Computed values

- alpha-Sn (space group Fd-3m, no. 227), +1% uniaxial strain along [111]: PET-OMat-S (machine-learned potential) volume 37.0 Å³ per atom; vs experimental value: unstrained Sn (Fd-3m): volume = 34.19 Å³/atom (diffraction)
- ZB GaAs, -1% biaxial strain in the (001) plane: PBE volume 23.6 Å³ per atom; vs experimental value: unstrained GaAs (F-43m): volume = 22.59 Å³/atom (diffraction)
- cubic ZrN: r2SCAN volume 12.1 Å³ per atom; vs experimental value: volume = 11.99 Å³/atom (diffraction)
- B4 MgS: PBEsol volume 22.5 Å³ per atom; vs experimental value: MgS (Fm-3m): volume = 17.61 Å³/atom (diffraction)
- hexagonal close-packed Lu, at 1 GPa: PBE volume 28.5 Å³ per atom; vs experimental value: Lu (P63/mmc) at ambient pressure: volume = 29.50 Å³/atom (diffraction)
- tetragonal Ag₂HgI₄ (space group P-42m, no. 111): r2SCAN volume 38.4 Å³ per atom; vs experimental value: volume = 36.41 Å³/atom (diffraction)
- tetragonal NaSnSi (space group P4/nmm, no. 129): LDA volume 25.4 Å³ per atom
- c-BAs, +1.5% biaxial strain in the (001) plane: LDA volume 13.5 Å³ per atom; vs experimental value: unstrained BAs (F-43m): volume = 13.63 Å³/atom (diffraction)